First-principles data

At the rev-vdW-DF2 level, WNbS₂Se₂ (Cm) (remark: doubtful: it includes the strain energy of another functional's geometry) shows a formation energy of -0.9 eV/atom.
According to PBEsol, LaNi2Ge2 (I4/mmm) has a formation energy of -0.7 eV/atom.
According to LDA, AlScBiLaO₆ (R3) has a formation energy of -3.2 eV/atom.
According to LDA, AgTlTe (Pnma) (remark: doubtful: it includes the strain energy of another functional's geometry) has a formation energy of -0.1 eV/atom. Measurements on it find a formation enthalpy of -64 kJ/mol (at 298 K, by electromotive force measurements).
According to PET-MAD-S 1.6 (machine-learned potential), TlScSe₂ (R3̄m) has a formation energy of -1.5 eV/atom.
According to revPBE+SOC, Sn₂Cu₂AgAu₃ (Pm) (remark: doubtful: it includes the strain energy of another functional's geometry) has a formation energy of 0.0 eV/atom.
According to LDA, a 2D slab of FeSe (P4/nmm) (1-layer slab) (remark: doubtful: it includes the strain energy of another functional's geometry) has a formation energy of -0.3 eV/atom.
According to PBE, Ni₃FeB₂ (Fmm2) has a formation energy of -0.2 eV/atom.